| Compound | Symmetry | Case | Theory | Result | measured |
|---|---|---|---|---|---|
| V₅Ru | Cmmm, no. 65 | - | HSE06 | computed energy gap 0.0 eV | - |
| CuCNSe | R3m, no. 160 | - | revTPSS | electron effective mass m* 0.44 mₑ | - |
| BSe | - | 2D form, two layers, turned 180°, Se over B | r²SCAN+D3(BJ) | ionization potential 5.6 eV | - |
| hcp Pd | - | - | PBEsol | cell volume per atom 15 Å³/atom | Pd (Fm-3m): volume = 14.71 Å³/atom (diffraction) |